Ba2MgB6O12 (R-3): calculated and measured properties

Lattice constant a. Calculations give 7.151 Å with PBE. Measurements give 7.094 Å (single crystal, single-crystal X-ray diffraction).

Lattice constant c. Calculations give 17.07 Å with PBE. Experiment gives 16.721 Å (293 K, diffraction).

Band gap. Calculations give 5.22 eV with PBE+D3(BJ), 6.95 eV with HSE06@PBE, 5.07 eV with PBEsol+D3(BJ), 5.20 eV with PBE, 7.19 eV with HSE06, 8.55 eV with GW (G0W0@r2SCAN), 9.47 eV with DD-RSH-CAM, 5.27 eV with vdW-DF2, 6.15 eV with r2SCAN+rVV10, 6.10 eV with r2SCAN, 9.03 eV with GLLB-SC, 8.91 eV with evGW0, 8.67 eV with G0W0@r2SCAN and 5.07 eV with PBEsol. Measurements give 6.97 eV (optical gap, single crystal, UV transmission cut-off).

Volume. Calculations give 11.21 Å³/atom with r2SCAN+rVV10, 11.63 Å³/atom with HSE06, 12 Å³/atom with PBE, 11.44 Å³/atom with r2SCAN, 12.02 Å³/atom with SevenNet-0 (machine-learned potential) and 12.14 Å³/atom with MACE-MPA-0 (machine-learned potential). Measurements give 11.57 Å³/atom (293 K, diffraction).